* Rh$_2$NbMo$_5$ (P$\bar{4}$m2): PBEsol (remark: without LO-TO splitting) ω$_{max}$(Γ) 313 cm⁻¹
* Sr3CaO4 (Pm-3m), -0.5% uniaxial strain along [001]: mBEEF mean atomic volume 17 Å³ per atom
* Ni$_2$FeMn$_3$ (P4/mmm), ε$_{biax}$ = +3% in the (110) plane: SevenNet-l3i5 (machine-learned potential) mean atomic volume 12 Å³ per atom
* PbZnBeTe$_3$ (Cc): SevenNet-l3i5 (machine-learned potential) (remark: without LO-TO splitting) ω$_{max}$(Γ) 363 cm⁻¹
* Al$_2$PtNb (P4/mmm), uniaxial strain ∥ [001]: +1.5%, transverse dimensions constant: SevenNet-l3i5 (machine-learned potential) strain energy 1.892 meV/atom, uniaxial stress σ (positive in tension) 2.546 GPa
* In3SbTe2 (C2/m): r2SCAN N(E) within ~0.4 eV of E$_F$ 0.296 states/eV per atom
* Al$_6$IrCo$_2$Ti$_3$ (Cmmm): r2SCAN formation energy -0.6 eV atom⁻¹
* PdZr$_2$Sb$_3$ (P$\bar{4}$m2): PBEsol N(E) within ~0.2 eV of E$_F$ 0.543 states/eV per atom
* In$_3$NiAg (P3m1): PET-OMat-S (machine-learned potential) (remark: without LO-TO splitting) ω$_{max}$(Γ) 189 cm⁻¹
* SnPb$_2$Se$_3$ (P$\bar{3}$m1): LDA mean atomic volume 27 Å³ per atom
* SrCa2Zr3N6 (C2/m): HSE03 longitudinal sound velocity v$_l$ (polycrystalline) 7.994 km/s, polycrystalline transverse sound velocity 4.873 km/s, θ$_D$ from the mean sound velocity 670.5 K
* SnCoMn$_2$ (F$\bar{4}$3m), ε$_{biax}$ = +2% in the (111) plane: MACE-MPA-0 (machine-learned potential) (remark: without LO-TO splitting) ω$_{max}$(Γ) 203 cm⁻¹
* Mg$_4$NaSb$_3$ (R$\bar{3}$m): PBEsol directionally averaged hole effective mass (harmonic mean) 0.275 m_e, isotropic shear modulus μ (Hill approximation) 19.48 GPa, polycrystalline Young's modulus (Hill) 48.41 GPa, elastic constant C$_{11}$ 70.98 GPa, elastic constant C$_{12}$ 27.82 GPa
* YTiAl (P4/nmm): PBEsol (remark: without LO-TO splitting) ω$_{max}$(Γ) 287 cm⁻¹
* Zn$_2$MgO$_3$ (P3m1): CAM-B3LYP calculated energy gap 6.1 eV; vs experimental value: Zn2MgO3 (alloy, P63mc): band gap 3.99 eV (film, optical transmission)
* LuNaS$_2$ (R$\bar{3}$m), ε$_{biax}$ = +3% in the (0001) plane: PBEsol static dielectric constant 15
* GaAl$_2$Ag$_3$Au$_3$Y$_3$ (Imm2), uniaxial strain ∥ [001]: +1.2%: r2SCAN N(E) within ~0.4 eV of E$_F$ 0.352 states/eV per atom, strain energy 0.449 meV/atom, uniaxial stress σ (positive in tension) 0.567 GPa
* TaLaBa$_2$O$_6$ (C2/m), ε$_{biax}$ = -1% in the (001) plane: PET-OMAD-S (machine-learned potential) strain energy 1.248 meV/atom, half-trace of the in-plane stress tensor (compression negative) -1.248 GPa
* AlCa$_3$O$_4$F (I4/mcm): r2SCAN volumetric mass density 3.515 g cm⁻³, average nearest-neighbor distance 2.041 Å, unit-cell edge length a 6.346 Å, c-axis lattice parameter 10.80 Å, d$_{avg}$ (Ca site to first-shell neighbours) 2.527 Å
* Al$_3$PdSr$_2$ (P$\bar{6}$m2): HSE06 calculated energy gap 0.0 eV
* Al3GaO6 (Pc), +1% uniaxial strain along [010]: r2SCAN longest O bond length in the first coordination shell 2.136 Å, mean transverse strain ε$_{trans}$ -0.223 %
* GaAgSe$_2$ (C2): r2SCAN volumetric mass density 5.610 g cm⁻³, average nearest-neighbor distance 2.488 Å, average distance between Ga and its 4 nearest neighbours 2.438 Å; vs experimental value: GaAgSe2 (chalcopyrite, I-42d): density 5.84 g/cm³ (X-ray)
* Nb2Ru (P-3m1), at 4 GPa: HSE06 calculated energy gap 0.0 eV
* AgNiY$_2$ (Amm2), under +2.25% shear between [001] and [100]: HSE06 calculated energy gap 0.0 eV